Simulation summary

At the r2SCAN+rVV10 level, Cu4Ge4La3 (Immm, no. 71) shows a volume of 20.0 Å³ per atom.
At the r2SCAN+rVV10 level, Ba2S4Ti (P2_1/c, no. 14) (spin-unpolarized) shows a volume of 27.5 Å³ per atom. As measured, Ba2S4Ti (Pnma) has a volume of 27.27 Å³/atom (diffraction).
At the r2SCAN level, calcite-type GaBO3 (R-3c) shows a volume of 8.6 Å³ per atom. Experiment gives it a volume of 8.53 Å³/atom (100 K, diffraction).
At the r2SCAN+U level, GeLi2MnO4 (Pmn2_1, no. 31) shows a volume of 11.1 Å³ per atom.
At the HSE06 level, In2SnO5 (Pnma) shows a volume of 12.5 Å³ per atom.
According to r2SCAN, CaO9Sr2Ti3 (P4/mmm, no. 123) has a volume of 11.8 Å³ per atom.
At the PBEsol level, Nb7Ni6 (R-3m) shows a volume of 14.1 Å³ per atom.
At the r2SCANh level, ordered Mg0.9375Zn0.0625Ge0.5Si0.5N2 (P1, no. 1) shows a volume of 11.0 Å³ per atom.
At the PBEsol level, B6La3Ru8 (Fmmm, no. 69) shows a volume of 13.7 Å³ per atom.
According to r2SCAN, Y4Mg3In (Im-3m) has a volume of 27.2 Å³ per atom.
According to r2SCAN, ScAsS (Pnma) has a volume of 18.2 Å³ per atom.
At the r2SCAN+D4 level, PtSe7Ta2 (C2/m, no. 12) shows a volume of 22.7 Å³ per atom.
At the r2SCAN level, AlAu3Pd4 (I4/mmm, no. 139) shows a volume of 15.7 Å³ per atom.
According to r2SCAN, Sc2CoSn6 (Cmmm) has a volume of 22.3 Å³ per atom.
At the r2SCAN+D4 level, La2Te5 (Cmcm, no. 63) shows a volume of 32.3 Å³ per atom.
At the r2SCAN+rVV10 level, potassium barium phosphate (Pnma, no. 62) shows a volume of 15.3 Å³ per atom. Experiment gives it a volume of 15.55 Å³/atom (diffraction).
According to r2SCAN+rVV10, GdIrGe (Pnma) has a volume of 18.8 Å³ per atom.
According to r2SCAN, BaRu2Sb2 (I4/mmm, no. 139) has a volume of 24.6 Å³ per atom.
According to r2SCAN+rVV10, Cs2MnTe2 (Ibam, no. 72) has a volume of 42.8 Å³ per atom. Experiment gives it a volume of 43.20 Å³/atom (diffraction).
At the r2SCAN+U+rVV10 level, InMoO3 (P2_1/m, no. 11) shows a volume of 14.3 Å³ per atom.
At the r2SCAN+U level, MgO20Ti11 (Cm, no. 8) shows a volume of 11.8 Å³ per atom.
At the HSE06+D3 level, BiGaSe3 (Pm, no. 6) shows a volume of 27.1 Å³ per atom.
According to r2SCAN, LiS2Zr (R3m, no. 160) has a volume of 18.3 Å³ per atom.
At the r2SCAN+rVV10 level, Rb2PrCl5 (Pnma) shows a volume of 29.3 Å³ per atom.
At the r2SCAN level, O15Ra5Ta4 (P-3m1, no. 164) shows a volume of 15.1 Å³ per atom.
According to r2SCANh, FeSi-type osmium monosilicide has a volume of 13.3 Å³ per atom. In experiments on it, the volume is 13.22 Å³/atom (diffraction).
At the r2SCAN level, Al2Cu5Pt (P-4m2, no. 115) shows a volume of 12.6 Å³ per atom.
At the r2SCAN level, TiTa2Nb2 (I4/mmm) shows a volume of 17.9 Å³ per atom.
According to r2SCAN, C4NbTi3 (R-3m, no. 166) has a volume of 10.4 Å³ per atom.
At the r2SCAN level, Co2Ga3Ho (Cmcm, no. 63) shows a volume of 15.4 Å³ per atom.
At the r2SCAN level, BiNd3O6 (R-3, no. 148) shows a volume of 17.3 Å³ per atom.
At the r2SCAN level, La2CuInS5 (Pnma) shows a volume of 21.6 Å³ per atom.